Simulation summary

PET-OMat-S (machine-learned potential) gives tetragonal Ru2TaTi (P4/mmm) a shear modulus (Hill average) of 73.66 GPa, a Young's modulus (Hill average) of 199.3 GPa, an elastic constant C11 of 327.1 GPa, an elastic constant C12 of 153.8 GPa, an elastic constant C13 of 194.4 GPa and an elastic constant C33 of 288.6 GPa.
In experiments on LaLuO3 (Pnma), the optical gap is 5.6 eV (at an unstated temperature, on a single crystal). PBE0@PBE predicts that trigonal lanthanum lutetium oxide (P3m1) has a calculated band gap of 6.60 eV.
PBEsol gives rhombohedral AgCoBr2 (R3m) (remark: doubtful) a lattice constant c of 21.52 Å.
vdW-DF gives tetragonal Al2RhIr (P4/mmm) (remark: doubtful: it includes the strain energy of another functional's geometry) a formation energy of -0.98 eV per atom.
Measurements on Ga2S3 (Cc) find a volume of 21.34 Å³/atom (294 K, diffraction). PBE predicts that monoclinic Ga2S3 (Cc) has a volume of 22.9 Å³ per atom.
Measurements on ErAl2 (Fd-3m) find an ordered moment of 8.8 μB (for Er, neutron diffraction). WC predicts that cubic Laves phase erbium dialuminide has a density of states within about 0.2 eV of the Fermi level of 5.274 states/eV per atom, a spin polarisation near the Fermi level of -90.14 % and a largest spin moment on one atom of 2.443 μB.
r2SCAN predicts that cubic Ta2Ti (Fd-3m) has a net magnetic moment of 0.46 μB per atom.
r2SCAN+D3(BJ) gives PbSiAs2 (R3m) (remark: doubtful: the gap is so narrow that the bands may be inverted) a mean electron effective mass of 0.32 electron masses.
HSE06@PBE gives MgPbSSe (R3m) (-2.4% biaxial strain in the (11-20) plane, other dimensions held) a calculated smallest direct gap of 1.589 eV.
PBEsol predicts that rhombohedral vanadium sesquioxide (R-3m) (-0.8% (0001) biaxial strain) has a strain normal to the (0001) plane of 2.038 %.
PBE gives tetragonal Zn4ScLiGe4 (P4mm) a density of states within about 0.2 eV of the Fermi level of 0.325 states/eV per atom.
PBEsol gives D03 GaFe3 a net magnetic moment of 1.49 μB per atom.
HSE06@PBE gives rhombohedral Bi2LiKO6 (R3) a calculated band gap of 0.93 eV.
PBE gives orthorhombic ZrTi3O8 (Pmm2) (at the lattice parameters of Hf3ZrO8) (remark: doubtful) a mean electron effective mass of 0.91 electron masses.
GFN1-xTB (tight binding) gives SnGe9 (Imm2) a volume of 25.0 Å³ per atom.
SevenNet-0+D3(BJ) (machine-learned potential) gives Sr2CdTeO6 (C2/m) a lowest optical phonon at the zone centre (negative if imaginary) of 76.28 cm⁻¹.